DFT results

We ran GGA-PBEsol on cubic K2S in Fm-3m, No. 225 (uniaxial strain ε = +2% along [111]) (remark: without LO-TO splitting) and found that its top zone-centre optical mode is 167 cm-1.

When rhombohedral Hf2CO in R3m, No. 160 is calculated with SevenNet-0 (machine-learned potential) (remark: doubtful: it relaxed to a cell whose proportions differ from the given one's by over 8%; without LO-TO splitting), the top zone-centre optical mode is 514 cm-1.

We ran MACE-MPA-0 (machine-learned potential) on beta-Sn (P = 1 GPa) (remark: without LO-TO splitting) and found that its top zone-centre optical mode is 116 cm-1. In experiments on Sn (β-Sn, I41/amd) at ambient pressure, the highest zone-centre phonon is 132.5 cm⁻¹ (Γ5 mode, neutron scattering).

We ran PET-OMat-S (machine-learned potential) on ZrVC2 in P4/mmm (remark: without LO-TO splitting) and found that its top zone-centre optical mode is 698 cm-1.

We ran GGA-PBEsol on tetragonal PbZnSe2 in P-4m2, No. 115 (in the unit cell of CdZnSe2) (remark: without LO-TO splitting) and found that its top zone-centre optical mode is 267 cm-1.

We ran GGA-PBEsol on TaNbC in P3m1 (remark: without LO-TO splitting) and found that its top zone-centre optical mode is 650 cm-1.

We ran PET-MAD-S 1.6 (machine-learned potential) on Sc2InAlN4 in R3m (remark: without LO-TO splitting) and found that its top zone-centre optical mode is 722 cm-1.

When rock-salt ZrC (P = 16 GPa) is calculated with PET-OMAD-S (machine-learned potential) (remark: without LO-TO splitting), the top zone-centre optical mode is 474 cm-1. As measured, ZrC (Fm-3m) at ambient pressure has a zone-centre TO phonon of 13 THz, or 434 cm⁻¹ (zone-centre optical mode, TO and LO not distinguished).

When trigonal Mg3Sb2 in P-3m1, No. 164 (uniaxial strain ε = -1% along [11-20]) is calculated with GGA-PBEsol (remark: without LO-TO splitting), the top zone-centre optical mode is 247 cm-1.

When tetragonal IrO2 in P4_2/mnm, No. 136 (P = 12 GPa) is calculated with GGA-PBEsol (remark: without LO-TO splitting), the top zone-centre optical mode is 814 cm-1. When IrO2 (rutile, P42/mnm) at ambient pressure is measured, the highest zone-centre phonon is 752 cm⁻¹ (A1g, highest of Raman-active modes only, Raman scattering).

When 2H-GaAs is calculated with GGA-PBEsol (remark: without LO-TO splitting), the top zone-centre optical mode is 264 cm-1. Experimentally, GaAs (P63mc) has a highest zone-centre phonon of 267 cm⁻¹ (nanostructure, Raman scattering at room temperature).

When hexagonal TaNb2CN2 in P-6m2, No. 187 is calculated with GGA-PBEsol (remark: without LO-TO splitting), the top zone-centre optical mode is 675 cm-1.

We ran GGA-PBEsol on tetragonal ordered Ge0.5Si0.5O2 in I-4, No. 82 (remark: without LO-TO splitting) and found that its top zone-centre optical mode is 997 cm-1.

When trigonal RuAgCu2 in P3m1, No. 156 is calculated with GGA-PBEsol (remark: without LO-TO splitting), the top zone-centre optical mode is 248 cm-1.

When rock-salt TiC is calculated with GGA-PBE (remark: without LO-TO splitting), the top zone-centre optical mode is 512 cm-1.

We ran GGA-PBEsol on Heusler VFe2Al (remark: without LO-TO splitting) and found that its top zone-centre optical mode is 390 cm-1.